Simulation summary

1. Hf4SeSi5 in Cmcm, no. 63: r2SCAN formation energy from the elements -0.8 eV atom⁻¹
2. YRu2Si2 in P4/nmm: r2SCAN formation energy from the elements -0.8 eV atom⁻¹
3. O7TiV2 in C2/m, no. 12: r2SCAN formation energy from the elements -2.7 eV atom⁻¹
4. Li3Ru2IrAl6 in P-3m1: r2SCAN formation energy from the elements -0.6 eV atom⁻¹
5. BiLa3O3 in P42/mnm, no. 136: r2SCAN+rVV10 formation energy from the elements -3.1 eV atom⁻¹
6. Cu2O3Si in P6/mmm, no. 191: HSE06 formation energy from the elements -1.6 eV atom⁻¹
7. Ag12Cd5HfSn5TcTe12Se12 in C2: r2SCAN+rVV10 formation energy from the elements -0.3 eV atom⁻¹
8. Ba2F13KLiN3Th4 in Cmmm, no. 65: r2SCAN+rVV10 formation energy from the elements -3.7 eV atom⁻¹
9. GeN2ScTeZr5 in Pmmn, no. 59: PBEsol formation energy from the elements -1.3 eV atom⁻¹
10. Br2O3Pb4 in Ccce, no. 68: HSE06+D3 formation energy from the elements -1.1 eV atom⁻¹
11. CaGdTl2 in P4/mmm, no. 123: r2SCAN formation energy from the elements -0.5 eV atom⁻¹
12. BaIr2P2 in P3221, no. 154: r2SCAN+rVV10 formation energy from the elements -1.0 eV atom⁻¹
13. C2CaZr6 in P-3m1, no. 164: r2SCAN formation energy from the elements -0.4 eV atom⁻¹
14. H32I8N8O31Se in P1, no. 1: HSE06+D3 formation energy from the elements -0.4 eV atom⁻¹
15. γ-AlHO2 in Cmc21, no. 36: r2SCAN+rVV10 formation energy from the elements -2.5 eV atom⁻¹ [lab value: formation enthalpy = -994.2 kJ/mol (powder, 298 K, high-temperature oxide-melt drop solution calorimetry)]
16. Ag15AlCd8Ge7MgSe32 in P1, no. 1: HSEsol formation energy from the elements -0.4 eV atom⁻¹